DFT results

BiCrO3 (R32) was studied in MACE-MPA-0 (machine-learned potential), where its atomic volume equals 13 Å³ per atom. In experiments on BiCrO3 (C2/c), the volume is 11.79 Å³/atom (130 K, diffraction).

ordered In0.6Ga0.4P (Imm2) was studied in GGA-PBE, where its atomic volume equals 24 Å³ per atom.

ordered HgSe0.5Te0.5 (Pmc21) was studied in GGA-PBEsol, where its atomic volume equals 32 Å³ per atom.

fluorite CaF2 was studied in MACE-MPA-0 (machine-learned potential), where its atomic volume equals 14 Å³ per atom. Experiment gives CaF2 (Fm-3m) a volume of 13.59 Å³/atom (298 K, diffraction).

PbSiC2 (P3m1) was studied in MACE-MPA-0 (machine-learned potential), where its atomic volume equals 15 Å³ per atom.

Within PBEsol+D3(BJ), KInTe2 (I4/mcm) is found to have an atomic volume of 31 Å³ per atom. When it is measured, the volume is 33.78 Å³/atom (296 K, diffraction).

InLiO2 (I41/amd) was studied in GGA-PBEsol, where its atomic volume equals 11 Å³ per atom.

Within r²SCAN, β-Si3N4 is found to have an atomic volume of 10 Å³ per atom. In experiments on it, the volume is 10.39 Å³/atom (150 K, diffraction).

Hf3S2Se2Te2 (C2) was studied in rVV10, where its atomic volume equals 27 Å³ per atom.

Within GGA-PBEsol, InN (F-43m) is found to have an atomic volume of 16 Å³ per atom. In experiments on InN (P63mc), the volume is 15.39 Å³/atom (diffraction).

Within SevenNet-l3i5 (machine-learned potential), ZnMgGe4O10 (Amm2) is found to have an atomic volume of 11 Å³ per atom.

InScO3 (P-3m1) was studied in MACE-MPA-0 (machine-learned potential), where its atomic volume equals 12 Å³ per atom.

W2SnHfO10 (Pm) was studied in PET-MAD-S 1.6 (machine-learned potential), where its atomic volume equals 13 Å³ per atom.

ordered Hf0.5Zr0.5N (P4/mmm) was studied in PET-OMat-S (machine-learned potential), where its atomic volume equals 12 Å³ per atom.

Within PET-OMat-S (machine-learned potential), TiNbO4 (I-4m2) is found to have an atomic volume of 13 Å³ per atom.

LiBi7SbInTe14 (Pm) was studied in MACE-MPA-0+D3(BJ) (machine-learned potential), where its atomic volume equals 32 Å³ per atom.